Computed values

crystal & symmetry & case & method & atomic volume [Å³/atom] & experiment \\
\hline
titanium monotelluride & P$\bar{6}$m2 & - & OFR2 & 21 & TiTe (P63/mmc): volume 20.34 Å³/atom (diffraction) \\
chalcopyrite CuGaS2 & I-42d & -1.2% biaxial strain in the (110) plane & r2SCAN & 18 & unstrained CuGaS2 (I-42d): volume 18.72 Å³/atom (diffraction) \\
GePd$_{2}$ & P6$_{3}$/mmc & - & r2SCAN & 15 & - \\
ScInAlN3 & P3m1 & - & SevenNet-l3i5 (machine-learned potential) & 14 & - \\
Co$_{4}$Fe$_{3}$Sn$_{2}$ & P$\bar{3}$m1 & - & PET-OMat-S (machine-learned potential) & 13 & - \\
fluorite-type lanthanum dihydride & - & - & rSCAN & 15 & volume 15.00 Å³/atom (diffraction) \\
Re2MoTe6 & C2/m & at 8 GPa & rev-vdW-DF2 & 22 & - \\
C$_{4}$NbTaV$_{2}$ & C2/m & - & r2SCAN & 10 & - \\
IrPt4Ag3 & P3m1 & - & PBEsol & 15 & - \\
CCa$_{2}$ & Fm$\bar{3}$m & - & PET-OMAD-S (machine-learned potential) & 20 & - \\
A15 AlMo$_{3}$ & - & under biaxial strain of +1.5% in the (111) plane & r2SCAN & 15 & - \\
Ba2TaNbO7 & Amm2 & - & PBEsol & 15 & - \\
chalcopyrite zinc germanium arsenide & - & +2.4% axial strain in the [100] direction & r2SCAN & 23 & unstrained ZnGeAs2 (I-42d): volume 22.40 Å³/atom (diffraction) \\
LaNiRhSbSn & P4/nmm & under biaxial strain of -1% in the (100) plane & PET-OMat-S (machine-learned potential) & 21 & - \\
HfZr$_{7}$ & Immm & - & r2SCAN & 23 & - \\
tau-manganese aluminum & - & - & PBEsol & 13 & - \\